DFT results

With PET-OMAD-S (machine-learned potential), we obtain for YScGa4Al2N8 (space group I-4m2) a ΔH<sub>f</sub> of -0.98 eV/atom.
Calculations on trigonal HfSi<sub>3</sub>C<sub>4</sub> (space group P3m1) with GFN1-xTB (tight binding) (remark: doubtful) yield an average electron effective mass of 3.33 m₀.
Calculations on monoclinic MoVAs<sub>3</sub> (space group C2/m) with DFT-PBE yield a highest spin moment of any atom of 0.000 μ_B.
With DFT-PBE, we obtain for Y2PTe2S (space group P-3m1) a ΔH<sub>f</sub> of -0.85 eV/atom.
Measurements on unstrained Cu3Al2 (δ) find a density of 6.25 g/cm³. Calculations on monoclinic Cu<sub>3</sub>Al<sub>2</sub> (space group C2/m) (+1% biaxial strain in the (001) plane) with DFT-PBEsol yield a unit-cell edge length a of 8.714 angstrom, a unit cell dimension b of 2.935 angstrom, a unit-cell parameter c of 6.350 angstrom, a density of 6.356 g/cm3, a mean nearest-neighbor separation of 2.529 angstrom and a minimum distance from Cu to its nearest neighbors of 2.529 angstrom.
Calculations on CsPtFeF5 (space group Imma) with PBE+U yield a mean atomic volume of 17.9 Å³ per atom.
Calculations on orthorhombic TiPdGe<sub>2</sub> (space group Pmn2<sub>1</sub>) (+2.25% shear strain between [001] and [100]) with DFT-PBEsol yield a density of states within about 0.2 eV of the Fermi energy of 0.353 states/eV per atom, an energy relative to the unstrained structure of 0.476 meV atom⁻¹ and a shear stress τ of 0.417 GPa.
Calculations on a free-standing 2D crystal of PtSeTe (-0.5% biaxial strain in its plane) with PBE+D3(BJ) yield a density of states within about 0.2 eV of the Fermi energy of 0.307 states/eV per atom, an energy relative to the unstrained structure of 0.591 meV atom⁻¹ and an average in-plane stress (tensile positive) of -1.285 N/m.
Calculations on rhombohedral TaSTe (space group R3m) (on the lattice of MoSTe) with PBE+D3(BJ) yield a lowest Γ-point phonon frequency excluding acoustic modes (imaginary reported as negative) of 122.1 cm-1.
With MS2, we obtain for trigonal Li<sub>2</sub>SnN<sub>2</sub> (space group P-3m1) (remark: doubtful) a lowest Γ-point phonon frequency excluding acoustic modes (imaginary reported as negative) of 268.2 cm-1.
Calculations on trigonal TiSiC<sub>2</sub> (space group P3m1) (+1% biaxial strain in the (0001) plane) with DFT-PBEsol yield a strain perpendicular to the (0001) plane of -0.631 %.
Calculations on tetragonal SnMgO<sub>2</sub> (space group P4/nmm) with DFT-PBE yield a mean atomic volume of 14.3 Å³ per atom.
Calculations on MoVS4 (space group P-6m2) (+1% uniaxial strain along [1-100]) with PBE+D3(BJ) yield a magnetic moment of 0.13 μB per atom.
Calculations on Gd2Y6Rh5C12 (space group C2/m) with PBE+U yield a ΔH<sub>f</sub> of -0.38 eV/atom.
Calculations on orthorhombic Nb<sub>2</sub>W<sub>3</sub> (space group Fmmm) with DFT-PBE yield a calculated band gap of 0.00 eV.
With PBE+D3(BJ), we obtain for trigonal TaWS<sub>2</sub>Se<sub>2</sub> (space group P3m1) (+1.5% biaxial strain in the (0001) plane) a density of states within about 0.4 eV of the Fermi energy of 0.342 states/eV per atom, an energy relative to the unstrained structure of 6.353 meV atom⁻¹ and a mean biaxial stress (tension positive) of 3.561 GPa.
When Al0.5Ga1.5O3 (alloy, monoclinic beta, C2/m) is measured, the band gap is 5.15 eV (film, XPS energy loss onset). With GLLB-SC, we obtain for monoclinic Ga<sub>3</sub>AlO<sub>6</sub> (space group Cm) (+1% biaxial strain in the (100) plane, other dimensions held) a calculated band gap of 4.60 eV.
Calculations on trigonal In<sub>4</sub>NSb<sub>3</sub> (space group P3m1) with DFT-PBEsol yield a density of states within about 0.2 eV of the Fermi energy of 0.218 states/eV per atom.
With DFT (LDA), we obtain for trigonal Al<sub>3</sub>B<sub>5</sub>N<sub>8</sub> (space group P3m1) (remark: doubtful: it includes the strain energy of another functional's geometry) a ΔH<sub>f</sub> of -1.01 eV/atom.
Calculations on trigonal Ru<sub>2</sub>PtNi (space group P3m1) with optB88-vdW yield a calculated band gap of 0.00 eV.
Calculations on rhombohedral Ti<sub>7</sub>C<sub>3</sub>N<sub>4</sub> (space group R3m) (+1.5% biaxial strain in the (11-20) plane) with PET-MAD-S 1.6 (machine-learned potential) yield a mean atomic volume of 10.0 Å³ per atom.
As measured, unstrained PbF2 (cubic, Fm-3m) has a band gap of 5.0 eV. With HSE06@PBE, we obtain for cubic PbF<sub>2</sub> (space group Fm-3m) (+1.2% biaxial strain in the (001) plane) a calculated band gap of 5.68 eV.
In experiments on unstrained HMnO2 (Pnma), the volume is 8.72 Å³/atom (diffraction). Calculations on monoclinic HMnO<sub>2</sub> (space group P2<sub>1</sub>/c) (+1.5% uniaxial strain along [100]) with DFT (LDA) yield a mean atomic volume of 6.9 Å³ per atom.
Calculations on monoclinic Ti<sub>4</sub>Si<sub>3</sub>Ge (space group P2/m) (-0.75% uniaxial strain along [100]) with PET-MAD-S 1.6 (machine-learned potential) (remark: doubtful) yield a mean atomic volume of 14.8 Å³ per atom.
With DFT (r2SCAN), we obtain for rhombohedral LaYAlGaO<sub>6</sub> (space group R3) (+3% biaxial strain in the (0001) plane, other dimensions held) a hole effective mass (harmonic mean over directions) of 1.140 m₀.
With CHGNet 0.3.0+D3(BJ) (machine-learned potential), we obtain for MgZn5O6 (space group P3m1) (-1% biaxial strain in the (0001) plane) an energy relative to the unstrained structure of 1.347 meV atom⁻¹ and a mean biaxial stress (tension positive) of -1.754 GPa.
Calculations on rhombohedral Mn<sub>2</sub>ZrSnO<sub>6</sub> (space group R3) with DFT-PBE (remark: doubtful: it includes the strain energy of another functional's geometry) yield a ΔH<sub>f</sub> of -1.99 eV/atom.
Calculations on tetragonal IrNi<sub>2</sub>Si<sub>6</sub> (space group I4/mmm) with r2SCAN+rVV10 yield a density of states within about 0.2 eV of the Fermi energy of 0.150 states/eV per atom.
Calculations on monoclinic MgZn<sub>2</sub>S<sub>3</sub> (space group Cm) (Cm order) with DFT-PBE (remark: doubtful: it includes the strain energy of another functional's geometry) yield a ΔH<sub>f</sub> of -0.98 eV/atom.
With DFT-PBE, we obtain for orthorhombic Sc<sub>2</sub>AlN<sub>3</sub> (space group Immm) a mean atomic volume of 10.6 Å³ per atom.
Calculations on ZrW2TiSi4 (space group Pmm2) (at 8 GPa) with DFT-PBE yield a density of states within about 0.2 eV of the Fermi energy of 0.375 states/eV per atom.
With DFT-PBE, we obtain for NbAsO5 (space group P4/nmm) (+1% uniaxial strain along [110]) an avg. transverse strain ε<sub>T</sub> of -0.401 %.